First-principles data

- rhombohedral intermetallic Sc₄Pt₂PdNi in R3̄m, rhombohedral, at a pressure of 8 GPa: PET-OMAD-S (machine-learned potential) volume 15.9 Å³ per atom
- NiBeZn2S4 in I-42m: HSE largest spin moment on one atom 1.409 μB
- hexagonal P₂O₅ in P6₃/mmc, hexagonal: r2SCAN+D3(BJ) volume 14.2 Å³ per atom [experiment: P2O5 (Pnma): volume 11.69 Å³/atom (diffraction)]
- tetragonal intermetallic YCu₂Sn₂ in P4/nmm, tetragonal, +2% biaxial strain parallel to (001): HSE12s mean in-plane stress, positive in tension 2.139 GPa
- orthorhombic intermetallic Ti₂Pt₃ in Cmcm, orthorhombic, under uniaxial strain of +2.4% in the [001] direction: GGA-PBEsol density of states within about 0.2 eV of the Fermi level 0.634 states/eV per atom, energy relative to the unstrained cell 6.550 meV/atom, uniaxial stress, positive in tension 5.960 GPa
- tetragonal intermetallic TaPdNi₂ in P4/mmm, tetragonal: r²SCAN lowest optical phonon at the zone centre (negative if imaginary) 73.57 cm⁻¹
- Hf2WV2Se10 in P-3m1: HISS net moment 0.19 μB per atom
- monoclinic intermetallic V₇Mo₂ in C2/m, monoclinic, at a pressure of 2 GPa: optB88-vdW volume 13.8 Å³ per atom
- trigonal niobium molybdenum indium carbide (NbMoInC) in P3̄m1, trigonal: HSEsol density of states within about 0.2 eV of the Fermi level 0.402 states/eV per atom
- tetragonal intermetallic MgTiRh₄Zn₂ in P4/mmm, tetragonal, ordered P4/mmm structure with 33% unlike-atom pairs: r2SCAN+SOC density of states within about 0.4 eV of the Fermi level 0.347 states/eV per atom
- Al2SeS in P2/m: GGA-PBEsol (remark: without LO-TO splitting) top optical phonon 469 cm⁻¹
- orthorhombic intermetallic V₄Al in Fmmm, orthorhombic: r²SCAN energy of formation -0.10 eV per atom
- cubic yttrium bismuth telluride (Y₂BiTe) in Fd3̄m, cubic: GGA-PBEsol volume 29.1 Å³ per atom
- tetragonal CS₂ in P4₂/mnm, tetragonal, (001) biaxial strain, ε∥ = +2.25%, ε⊥ = 0: LDA mean electron mass 0.88 electron masses
- trigonal intermetallic TaTiPtAl₃ in P3̄m1, trigonal, ordered P3̄m1 structure with 25% unlike-atom pairs: EAM (force field) (remark: doubtful: it relaxed to a cell whose proportions differ from the given one's by over 8%) energy relative to the P63mc order -22.45 meV/atom
- monoclinic C₆H₄Br₂O₂Se in Pc, monoclinic: DSH calculated smallest direct gap 5.799 eV